Computed values

crystal	symmetry	case	observed	functional	remark	result
NiLa2O4	Fmmm, no. 69	sheared by +1.5% between the [110] and [001] axes	unstrained NiLa2O4 (phase not stated): ordered moment 1.68 μB (for Ni, neutron diffraction)	DFT-r2SCAN	-	largest spin moment on one atom 1.505 μB
WTaSe4	P-6m2, no. 187	-	-	SCAN	-	theoretical band gap 0.00 eV
wurtzite CdS	P63mc	-0.8% biaxial strain in the (0001) plane	unstrained CdS (greenockite, P63mc): band gap 2.4 eV	GW (G0W0@PBE)	-	theoretical smallest direct gap 1.804 eV
Zn2Cd3MgS6	P3m1, no. 156	uniaxial strain ∥ [1-100]: -1.5%	-	PET-OMat-S (machine-learned potential)	-	energy relative to the unstrained cell 0.927 meV/atom; uniaxial stress, positive in tension -0.840 GPa
AuInSb2	P3m1, no. 156	cell parameters taken from InGaSb2	-	DFT-PBE	-	density of states within about 0.2 eV of the Fermi level 0.868 states/eV per atom; elastic constant C11 42.19 GPa; elastic constant C12 36.76 GPa; elastic constant C13 49.22 GPa; elastic constant C33 45.04 GPa; elastic constant C44 0.63 GPa
layered hexagonal AlN	P6_3/mmc, no. 194	uniaxial strain ∥ [0001]: -2.4%	AlN (F-43m): highest zone-centre phonon 646 cm⁻¹ (film, infrared spectroscopic ellipsometry)	DFT-PBE	without LO-TO splitting	top optical phonon 694 cm-1
NiCoSi2	P4/mmm, no. 123	cell parameters taken from CoPdSi2	-	DFT-r2SCAN	-	density of states within about 0.2 eV of the Fermi level 0.365 states/eV per atom; mean Fermi velocity 4.904 10⁵ m/s; spin polarisation near the Fermi level -17.05 %; largest spin moment on one atom 0.913 μB
Si4CSn3	Pm, no. 6	pressure: 1 GPa	-	r2SCAN+rVV10	doubtful: the k-mesh, or the interpolation on it, may be too coarse	density of states within about 0.2 eV of the Fermi level 0.186 states/eV per atom
BiIn2SbS4	C2/m, no. 12	-	-	DFT-PBEsol	-	density 5.894 g/cm³; mean distance to the nearest neighbour 2.839 Å; lattice constant a 13.95 Å; lattice constant b 4.036 Å; lattice constant c 6.988 Å; β of the conventional cell 99.57 °
AlInYN3	Amm2, no. 38	-	-	DFT-PBE	doubtful: it includes the strain energy of another functional's geometry	energy of formation -0.62 eV/atom
MoZrTe4	P-6m2, no. 187	-	-	rev-vdW-DF2	-	lattice constant a 3.713 Å; lattice constant c 13.97 Å; density 6.945 g/cm³; mean distance to the nearest neighbour 2.828 Å; shortest distance from Mo to its first shell of neighbours 2.771 Å; longest distance from Mo to its first shell of neighbours 2.771 Å
AlB5N3As3	C2, no. 5	-	-	GFN1-xTB (tight binding)	-	volume 14.4 Å³/atom